Simulation summary

formula; space group; system; expt.; theory; remark; result
Ba2Ta5Nb3O12; Fmmm, no. 69; -; -; DFT (PBEsol); -; "electronic DOS in a window of about ±0.4 eV centered on the Fermi energy 0.228 states/eV per atom; mixing energy relative to BaNb4O6 and BaTa4O6 in the P4/mmm structure -6.075 meV/atom"
platinum monosilicide (PtSi); I4/mcm, no. 140; -; PtSi (Pnma): volume 14.95 Å³/atom (diffraction); DFT (PBEsol); -; volume 19.5 Å³/atom
L12 CrPt3; -; -; -; PBEsol+DMFT; -; "max. long-lived d moment (PM state) 3.357 μB; maximum instantaneous local moment of a d shell 3.640 μB"
Ca4Zn3Sn; R-3m, no. 166; (10-10) surface plane, 7.5 Å thick; -; PET-MAD-S 1.6 (machine-learned potential); -; surface formation energy 0.82 J/m²
Magnéli phase Ti6O11; P-1; -; a = 5.56 Å (on the paper's own axes); r2SCAN meta-GGA; -; "lattice constant a 5.558 Å; unit-cell edge length b 7.114 Å; cell parameter along the c axis 9.721 Å"
GaAs; P42/mnm; -; GaAs (cubic, F-43m): band gap 1.4 eV (298 K); r2SCAN+D3(BJ); -; calculated band gap E_g 1.02 eV
RbNbI2Cl4; P-1; -; -; PET-OMAD-S (machine-learned potential); -; "polycrystalline shear modulus in the Voigt-Reuss-Hill approximation 3.36 GPa; Young's modulus (Voigt–Reuss–Hill average) 8.71 GPa; maximum zone-centre phonon frequency ω_max of the modelled cell 329.8 cm⁻¹; Voigt-Reuss-Hill Poisson ratio ν_VRH 0.297; longitudinal wave speed c_L in a polycrystal 1.802 km s⁻¹; polycrystalline shear wave velocity 0.968 km s⁻¹"
Nb2TiC3; C2/m, no. 12; -; -; SevenNet-l3i5 (machine-learned potential); -; K_0 280 GPa
B7N5P2; R3m; -; -; AM05; -; electronic DOS in a window of about ±0.4 eV centered on the Fermi energy 0.059 states/eV per atom
SrAuZnSi2; I-4m2, no. 119; (100) surface plane, 8.5 Å thick; -; r2SCAN meta-GGA; -; electronic DOS in a window of about ±0.2 eV centered on the Fermi energy 0.337 states/eV per atom
indium metal (In); P63/m, no. 176; (11-20) surface plane, 8.8 Å thick; In (I4/mmm): work function 4.09 eV (polycrystal, photoelectric effect); HSE06 hybrid DFT; -; electron work function 3.82 eV
Cd2Zn4S3Te3; P3m1; In substituting for Cd (next to 3 S and 1 Te), 1 in 8; -; optPBE-vdW; doubtful: the moment doesn't fit the electron count, so bands are partly filled on this k-mesh; "cell spin magnetic moment 0.768 μB; largest local spin magnetic moment μ_spin 0.138 μB"
Na10Pd5S9O; P1, no. 1; dopants far apart; -; HSE12; doubtful: it includes the strain energy of another functional's geometry; pair interaction energy (negative = attractive) -0.083 eV
CaCo2SiGe; I4mm, no. 107; neutral vacant Ge site, 25-site supercell; -; mBEEF; -; electronic DOS in a window of about ±0.4 eV centered on the Fermi energy 0.559 states/eV per atom
Hf3PtSe8; C2/m, no. 12; -; -; r2SCAN+D3(BJ)-ATM; -; directional harmonic mean hole mass ⟨1/m_h*⟩⁻¹ 0.375 m0
ZrV3C4; R-3m, no. 166; (11-20) surface plane, 6.0 Å thick; -; r2SCAN meta-GGA; -; surface formation energy 2.88 J/m²